[DFT-HSE06] tetragonal Al2NiPtIr2 (P4mm), on the lattice of Co2PtNiAl2: mean density of states in a window of roughly ±0.2 eV centred on E_F = 0.371 states/eV per atom
[DFT-r2SCAN] cubic MoLiRb2F6 (Fm-3m): magnetic moment = 0.30 μ_B/atom
[DFT-PBEsol] K2SrSnTe4 (I-42m), +0.75% uniaxial strain along [100] (remark: doubtful): mean electronic dielectric constant ε_∞ = 7.335, orientationally averaged refractive index in the long-wavelength limit = 2.708
[HSE12] CaZnGa3 (I-4m2): K_0 = 61 GPa
[r²SCAN+D3(BJ)] monoclinic In2Te5 (C2/m), +2.25% uniaxial strain along [010]: lattice parameter along the a axis = 13.58 Å, b-axis length = 4.429 Å, lattice constant c = 9.851 Å, density = 5.875 g/cm^3, mean nearest-neighbour distance = 2.821 Å, shortest Te–neighbor distance in the first coordination shell = 2.743 Å
[DFT-r2SCAN] Ga3Al2AsSb4 (Imm2), -0.75% uniaxial strain along [010]: lowest ω_opt(Γ) (< 0 if imaginary) = 48.52 cm^-1
[DFT (LDA)] orthorhombic ordered In0.5Al0.5S (I212121): atomic volume = 24.5 A^3/atom
[HISS] tetragonal Zr3In (I4/mmm) (remark: without LO-TO splitting): highest optical phonon frequency at Γ = 221 cm^-1
[DFT-r2SCAN] tetragonal ordered BaHf0.5Zr0.5O3 (P4/mmm), -0.8% biaxial strain in the (001) plane: (001) out-of-plane strain = 0.428 %
[DFT-r2SCAN] B19 PtMo, -1% uniaxial strain along [001]: lowest ω_opt(Γ) (< 0 if imaginary) = 97.66 cm^-1
[DFT (LDA)] trigonal Al2In4PAs5 (P3m1): atomic volume = 25.3 A^3/atom
[DFT-HSE06] V5Si (Cmmm): lowest ω_opt(Γ) (< 0 if imaginary) = 152.1 cm^-1
[PET-MAD-S 1.6 (machine-learned potential)] A15 V3Ga (Pm-3n), +3.6% shear strain between [110] and [001]: lowest ω_opt(Γ) (< 0 if imaginary) = 101.8 cm^-1
[optB88-vdW] tetragonal ordered Hf0.25Ti0.75 (P4/mmm): ΔH_f = 0.09 eV atom⁻¹
[PET-OMAD-S (machine-learned potential)] Al2NP (Pmn21), +1.5% biaxial strain in the (001) plane: atomic volume = 14.9 A^3/atom
[PET-OMat-S (machine-learned potential)] ZrTiZnN (P2/m): polycrystalline transverse sound velocity = 3.452 km/s, Debye temperature from elastic wave velocities = 463.4 K
[DFT-PBEsol] monoclinic HgSr2O2Br2 (C2/m): atomic volume = 22.8 A^3/atom
[GW (G₀W₀@HSE06)] Mg3ZnO4 (Cmmm), +2% biaxial strain in the (001) plane: computed E_gap = 6.08 eV
[PET-OMAD-S (machine-learned potential)] tetragonal Pd2LaMgLi (I-4m2), -0.8% uniaxial strain along [100]: lowest ω_opt(Γ) (< 0 if imaginary) = 73.78 cm^-1
[DFT (LDA)] trigonal Mg5BaP4 (P-3m1), +2.25% uniaxial strain along [1-100]: computed E_gap = 0.76 eV
[PBEsol+DMFT] tetragonal PtCo2Fe (P4/mmm): largest paramagnetic-state d-shell local moment at long times = 2.469 μB, maximum short-time (τ = 0) d-shell moment = 2.742 μB
[DFT-PBEsol] tetragonal CdLiPTe4 (I-4): K_0 = 17 GPa
[r²SCAN+SOC] trigonal V4Ta2C3 (P3m1): computed E_gap = 0.00 eV
[DFT-PBEsol] rhombohedral InK2CsCl6 (R-3): Debye temperature from elastic wave velocities = 154.8 K
[MS-PBEl] vacancy-ordered double perovskite SnCs2Br6 (Fm-3m): atomic volume = 42.2 A^3/atom
[vdW-DF3-opt2] B2NP (P-4m2) (remark: without LO-TO splitting): highest optical phonon frequency at Γ = 966 cm^-1
[r²SCAN+rVV10] cubic CuRh2Si (Fm-3m): ΔH_f = -0.58 eV atom⁻¹
[rVV10] trigonal VZrBr6 (P-31m), at 4.5 GPa: maximum zone-centre phonon frequency ω_max of the modelled cell = 284.7 cm^-1, highest spin moment of any atom = 2.306 μB
[vdW-DF2] monoclinic Hf3N4 (C2/m): computed E_gap = 1.14 eV; vs measured: Hf3N4 (I-43d): band gap 1.8 eV (at an unstated temperature, by x-ray absorption and emission)
[DFT-PBEsol] orthorhombic ordered Ga0.2In0.8N (Imm2): ΔH_f = -0.08 eV atom⁻¹
[DFT (LDA)] BSi2Sb (I-42d): mean density of states in a window of roughly ±0.2 eV centred on E_F = 0.078 states/eV per atom
[OFR2] tetragonal NiSi (P4/nmm): atomic volume = 11.4 A^3/atom; vs measured: NiSi (Pnma): volume 12.15 Å³/atom (diffraction)